formula  space group  system  theory  remark  result  measured
orthorhombic VIrSi  Pnma, #62  -  r2SCAN with spin-orbit coupling in second variation  -  μ_orb of the most magnetic atom (r2SCAN) 0.030 Bohr magnetons  -
CsCuMg2Se3  P42/mmc  -  r2SCAN+rVV10  -  net magnetization 0.00 Bohr magnetons per atom  -
tetragonal KLiMnTe2  I-4m2, #119  -  r2SCAN+rVV10  -  max. atomic moment 4.29 Bohr magnetons; μ0M 0.00 T; magnetic energy difference ΔE = E_other − EFM (lowest-energy other order) -90.9 meV per magnetic atom  -
trigonal Li2BaPt2  P-3m1, #164  -  DFT (PBE)  -  volume per atom 23.6 Å³/atom  -
Na3OCl  Pm-3m  -  DFT (PBE)  -  volume per atom 18.7 Å³/atom  volume = 18.18 Å³/atom (diffraction)
tetragonal Mn2ReO6  P4_2/mnm, #136  -  r2SCAN+rVV10  the magnetic order is undecided  net magnetization 1.00 Bohr magnetons per atom  -
hexagonal Ti2B2C  P6_3/mmc, #194  -  DFT (r2SCAN)  -  net magnetization 0.00 Bohr magnetons per atom  -
tetragonal Ba2BiCoO6  P4_2/mnm, #136  -  r2SCAN+U  -  calculated minimum direct band gap 0.68 eV  -
trigonal Hf2SnS5  P3m1, #156  -  DFT (PBE)  -  net magnetization 0.00 Bohr magnetons per atom  -
orthorhombic MoReB  Ima2, #46  -  DFT (r2SCAN)  -  E_form -0.31 eV atom⁻¹  -
orthorhombic MnPd2F6  Pnnm, #58  transition: Néel  r2SCAN+U fit to orders, Monte Carlo  -  antiferromagnetic ordering temperature T_N by total-energy mapping 283 K  -
SeS2  C2  -  r2SCAN+rVV10  -  calculated minimum direct band gap 1.87 eV  -
PbHfF7  P1  -  DFT (r2SCAN)  -  volume per atom 15.2 Å³/atom  -
ε-iron oxyhydroxide  -  element: Fe  r2SCAN+U+V (U and V by linear response)  -  highest r2SCAN+U+V on-site magnetic moment 3.94 Bohr magnetons  -
rhombohedral bismuth indate  R-3, #148  -  r2SCAN+rVV10  -  volume per atom 15.6 Å³/atom  BiInO3 (Pna21): volume = 13.99 Å³/atom (diffraction)
tetragonal Ni6SnTeSe  I4mm, #107  -  DFT (r2SCAN)  the magnetic order is undecided  net magnetization 0.03 Bohr magnetons per atom  -
monoclinic Sc2Co6Zn11  Cm, #8  -  DFT (PBEsol)  -  ρ 7.56 g cm⁻³; density of states at the Fermi level 0.84 per eV per atom  -
monoclinic B3P3N8  Pm, #6  -  DFT (r2SCAN)  -  net magnetization 0.00 Bohr magnetons per atom  -
hexagonal Zr3Re3Si2B  P-62m, #189  -  DFT (r2SCAN)  -  volume per atom 15.2 Å³/atom  -
TaVCoB5  Cmcm  -  DFT (r2SCAN)  -  volume per atom 8.3 Å³/atom  -
BaZrS3  Pm-3m  -  r2SCAN+rVV10  -  net magnetization 0.00 Bohr magnetons per atom  -
monoclinic potassium hexafluoroyttrate  -  -  hybrid DFT (HSE06)  -  calculated minimum direct band gap 8.96 eV  -
tetragonal Rb2CrVCl6  I4/m, #87  -  r2SCAN+U+rVV10  -  calculated energy band gap 1.47 eV  -
tetragonal NaSrN  P4_2/mmc, #131  -  DFT (r2SCAN)  -  net magnetization 0.00 Bohr magnetons per atom  -